Calculated properties

1. ordered GeZr₀.₅Hf₀.₅O₃ (P4/mmm): PBE density 6.095 g/cm³, mean distance to the nearest neighbour 2.221 Å, lattice constant a 4.113 Å, lattice constant c 8.229 Å, mean distance from the Hf site to its 6 nearest neighbours 2.052 Å
2. MoReS₈W₂ (P-6m2), +2% (0001) biaxial strain, out-of-plane dimension fixed: PBE+D3(BJ) mean distance to the nearest neighbour 2.411 Å, shortest distance from S to its first shell of neighbours 2.388 Å, longest distance from S to its first shell of neighbours 2.421 Å
3. rock salt silver(I) chloride (Fm-3m), +3% strain applied along the [001] axis: r²SCAN+D4 calculated band gap 1.35 eV; vs experimental value: unstrained AgCl (Fm-3m): band gap = 3.25 eV
4. Bi2SSeTe, sheet, +1.5% biaxial strain in its plane: HSE03 (remark: doubtful) ionization energy 6.31 eV